DFT results

CsCuF6Ge [P312]
functional: hybrid DFT (HSE06)
formation energy: -2.42 eV/atom

InSnO3 [P-31m]
functional: DFT-PBEsol
calculated band gap: 0.86 eV

TiMnFePt [F-43m]
functional: rVV10
bulk modulus: 173 GPa

Cd4MnRh2 [P4/mmm], on the lattice of MnRh2Ga4
functional: DFT (r2SCAN)
elastic Debye temperature: 288.0 K

K2P2Rb2Zn [R-3m]
functional: WC
calculated smallest direct gap: 1.075 eV

Al5Cu2NiRu2 [Cm]
functional: SevenNet-l3i5 (machine-learned potential)
lowest optical phonon at the zone centre (negative if imaginary): 103.1 cm⁻¹

Pt3S3SeTe2 [P3m1], P3m1 order with 0% unlike pairs
functional: HSE06+D3(BJ)
density of states within about 0.4 eV of the Fermi level: 0.162 states/eV per atom

Li6UO6 [R-3m], +3% uniaxial strain along [1-100]
functional: BEEF-vdW
energy relative to the unstrained cell: 3.602 meV/atom
uniaxial stress, positive in tension: 3.203 GPa

SbSe2 [C2/m], -2% biaxial strain in the (001) plane
functional: DD-RSH-CAM
calculated band gap: 1.08 eV

Ti5Mo4Co [P4/mmm]
functional: AM05
remark: doubtful: it includes the strain energy of another functional's geometry
formation energy: -0.11 eV/atom

PrRbS2 [R-3m], -0.75% biaxial strain in the (0001) plane
functional: PET-OMat-S (machine-learned potential)
volume: 30.0 Å³/atom
experiment: unstrained PrRbS2 (R-3m): volume = 29.44 Å³/atom (293 K, diffraction)

AsSb5 [Cm], -1.6% biaxial strain in the (001) plane
functional: MS-B86bl
density of states within about 0.2 eV of the Fermi level: 0.110 states/eV per atom

ScHSSe [Cmc21]
functional: HSE06+D3
calculated band gap: 2.00 eV

MgSeTe2Zn2 [P3m1]
functional: PET-OMat-S (machine-learned potential)
bulk modulus: 42 GPa

ordered PtS1.5Te0.5 [P-1], at 2 GPa
functional: DFT-PBEsol
volume: 18.8 Å³/atom

D019 MoCo3 [P63/mmc]
functional: PBEsol+SOC
density of states within about 0.2 eV of the Fermi level: 0.832 states/eV per atom
largest spin moment on one atom: 0.314 μB
largest orbital moment on one atom, in size: 0.011 μB

CdNa6Sn2 [C2/m]
functional: MACE-MPA-0 (machine-learned potential)
formation energy: -0.18 eV/atom

AlBa6BiSb [P-6]
functional: DFT-PBEsol
density of states within about 0.2 eV of the Fermi level: 0.973 states/eV per atom

Ni2In-type barium difluoride
functional: DFT-PBEsol
calculated smallest direct gap: 6.146 eV
experiment: BaF2 (Fm-3m): smallest direct gap = 11.0 eV (far-UV reflectance)

Se3Sn2Sr [Immm], -2.4% uniaxial strain along [010]
functional: DFT-PBEsol
volume: 27.2 Å³/atom

hafnon (hafnium(IV) silicate), -0.5% uniaxial strain along [001]
functional: DFT-PBEsol
calculated smallest direct gap: 5.651 eV

BaBr2HgO2Pb [Cm]
functional: hybrid DFT (HSE06)
mean electron effective mass: 0.71 m_e

C14H18Br2At2N2 [P-1]
functional: DFT (r2SCAN)
remark: doubtful
mean electron effective mass: 4.27 m_e

Cd3MgS3Te [P3m1]
functional: DFT (r2SCAN)
density: 4.492 g/cm³
mean distance to the nearest neighbour: 2.561 Å
lattice constant a: 4.245 Å
lattice constant c: 27.72 Å
mean distance from the Cd site to its 4 nearest neighbours: 2.625 Å